Calculated properties

At the GGA-PBEsol level, Cs2AgSbBr6 in I4/mmm, No. 139 shows a V/N of 34 Å3/atom.

According to GGA-PBE, CdFeO2 in P4/mmm, No. 123 (remark: doubtful: it includes the strain energy of another functional's geometry) has a formation energy from the elements of -0.7 eV per atom.

When unstrained Ge2SSe (alloy, Pnma) is measured, the band gap is 1.38 eV (polarised absorption and photoreflectance). At the WC level, Ge2SSe in Pmm2, No. 25 (constrained to the Sn2SSe lattice) shows a calculated bandgap of 0.4 eV.

According to r2SCAN+rVV10, BaFe2HfO6 in P4/mmm, No. 123 has a calculated bandgap of 0.0 eV.

According to GGA-PBE, NaCuHBr2 in Pmmm, No. 47 (5 GPa) has a unit cell dimension a of 3.420 Å, a b of 3.598 Å, a unit-cell parameter c of 7.016 Å, a density of 4.758 g/cm^3, an average nearest-neighbor distance of 2.307 Å and an average Cu-site bond length (2 nearest neighbors) of 1.710 Å.

In the lab, TaC (Fm-3m) shows a volume of 11.04 Å³/atom (diffraction). According to MACE-MPA-0 (machine-learned potential), WC-type TaC has a V/N of 12 Å3/atom.

According to rVV10, Si2CGe in Cm, No. 8 (ε_biax = -1.5% in the (001) plane, all other strains zero) has a DOS near E_F (about ±0.2 eV) of 0.337 states/eV per atom and a half-trace of the in-plane stress tensor (compression negative) of -2.279 GPa.

At the PET-OMAD-S (machine-learned potential) level, InGa3Al2N6 in Cm, No. 8 shows a softest optical mode frequency at q = 0 (negative if unstable) of 94.65 cm^-1.

In experiments on NbN (hexagonal epsilon-NbN, P63/mmc), the bulk modulus is 373.3 GPa (ceramic, 300 K, ultrasonic interferometry). According to PET-MAD-S 1.6 (machine-learned potential), NbN in I41md has a K_0 of 298 GPa.

When MnS2 (pyrite, Pa-3) is measured, the density is 3.4816 g/cm³ (301 K, X-ray diffraction). According to GGA-PBEsol, MnS2 in Pa-3, No. 205 (spins antiparallel between neighbouring (001) planes) has a density of 4.893 g/cm^3 and an average nearest-neighbor distance of 2.265 Å.

Experimentally, As (R-3m) has a volume of 21.33 Å³/atom (78 K, diffraction). At the GGA-PBE level, As in Pm-3m, No. 221 shows a V/N of 21 Å3/atom.

At the GGA-PBEsol level, NaLiS2 in P63/mmc (+1.6% uniaxial strain along [1-100]) shows an electron effective mass m* of 0.37 m_0.

According to SevenNet-0 (machine-learned potential), CdMg3S4 in P3m1 has a V/N of 24 Å3/atom.

In experiments on GaP (F-43m), the transverse speed of sound is 3.75 km/s. In experiments on GaP (zincblende, F-43m), the Debye temperature is 456 K. According to GGA-PBEsol, wurtzite GaP in P63mc has a polycrystalline transverse sound velocity of 3.551 km/s and an elastic Debye temperature θ_D of 431.4 K.

At the GGA-PBE level, CuZnS2 in Pmc21 (-2.25% uniaxial strain along [100]) shows a unit cell dimension a of 3.643 Å, a b of 6.582 Å, a unit-cell parameter c of 6.290 Å, a density of 4.251 g/cm^3, an average nearest-neighbor distance of 2.286 Å and a minimum first-shell coordination distance d_min of S of 2.272 Å.

At the GGA-PBE level, BaAg2Se2 in I4/mmm, No. 139 shows a shear modulus (VRH average) of 17.82 GPa, an aggregate Young's modulus Y (VRH) of 47.54 GPa, an elastic stiffness c11 of 84.31 GPa, an elastic stiffness c12 of 24.85 GPa and an elastic stiffness c13 of 33.27 GPa.

At the WC level, KScCd2F8 in Cm (on the lattice of KScZn2F8) shows a calculated lowest direct band-gap energy E_dir of 3.981 eV.

According to GGA-PBE, HfFePdSi2 in I-4m2 has a formation energy from the elements of -0.6 eV per atom.

At the GGA-PBEsol level, Sn3GeSi2N8 in Pm, No. 6 shows a unit cell dimension a of 8.247 Å, a b of 3.178 Å, a unit-cell parameter c of 8.304 Å, a density of 5.193 g/cm^3, an average nearest-neighbor distance of 1.841 Å and an angle between the a and c axes of the conventional cell of 118.7 °.

According to LDA, Al4B4Sb5As3 in P3m1, No. 156 has a calculated bandgap of 0.0 eV.

At the GGA-PBEsol level, NiCuIn in P3m1, No. 156 (5 GPa) shows a volume strain ε_V of -3.352 %.

At the PBE+D3(BJ) level, ZnSnO2 in P4mm, No. 99 (2 GPa) shows a V/N of 16 Å3/atom.

At the GGA-PBE level, LaPbAlNbO6 in F-43m, No. 216 (5 GPa) shows a DOS near E_F (about ±0.2 eV) of 0.525 states/eV per atom.

According to r2SCAN+rVV10, HfZrSe2Te2 in Pm, No. 6 (under uniaxial strain of -1.6% in the [001] direction) has a DOS near E_F (about ±0.2 eV) of 0.168 states/eV per atom.